C in Fd-3m, at 9 GPa; LDA; calculated smallest direct gap 5.679 eV [measured: C (diamond, Fd-3m) at ambient pressure: smallest direct gap 7.3 eV (Γ25'v to Γ15c)]
ScIn3Ga2N6 in Cm; BLYP; mean electron effective mass 0.14 electron masses
hexagonal TiMoAlC in P-6m2, pressurized to 8 GPa; PBEsol; density of states within about 0.2 eV of the Fermi level 0.505 states/eV per atom
Ga3AlP2As2 in Pm, +1.6% biaxial strain in the (001) plane, other dimensions held; LDA; energy relative to the unstrained cell 6.448 meV/atom; mean in-plane stress, positive in tension 2.980 GPa
SnV3Ge4 in P-43m; PBEsol; net magnetic moment 0.35 μB per atom
orthorhombic ordered Sn0.5Ge0.5O2 in Cmmm; PBE; volume 11.5 Å³ per atom
trigonal In2GaAlN4 in P3m1, P3m1 configuration, 10% heteroatomic pairs; PBE (remark: doubtful: it includes the strain energy of another functional's geometry); formation energy -0.28 eV per atom
orthorhombic Au3PdCu4Sn4 in Amm2, ε = -2.25% along [100], all other strain components zero; PBEsol; mean distance to the nearest neighbour 2.640 Å; shortest distance from Sn to its first shell of neighbours 2.649 Å; longest distance from Sn to its first shell of neighbours 2.892 Å
monoclinic In2Ga2AlP5 in Cm; PBEsol (remark: doubtful); mean electron effective mass 0.11 electron masses
orthorhombic Sb2CO5 in Imm2; vdW-DF2 (remark: doubtful: it includes the strain energy of another functional's geometry); formation energy -1.21 eV per atom
ZnO, two-dimensional (2D) nanosheet, +1.5% equibiaxial in-plane strain; PBE+D3; ionization potential 4.35 eV
orthorhombic ordered Ge0.375Si0.625 in Cmm2, -0.8% strain applied along the [010] axis; GFN1-xTB (tight binding); energy relative to the unstrained cell 0.512 meV/atom; uniaxial stress, positive in tension -0.895 GPa
cubic Cs2RuCl6 in Fm-3m; BLYP; largest spin moment on one atom 1.476 μB
monoclinic Li2CoRhO4 in C2/m, -1% biaxial strain parallel to (100); PBE; energy relative to the unstrained cell 2.115 meV/atom; mean in-plane stress, positive in tension -3.623 GPa
cubic Sc4Fe7Ge6 in Im-3m; PBE; formation energy -0.45 eV per atom
cubic K2TeBr6 in Fm-3m, pressurized to 2 GPa; PBEsol; calculated band gap 1.62 eV [measured: K2TeBr6 (P21/c) at ambient pressure: optical gap 2.17 eV (optical)]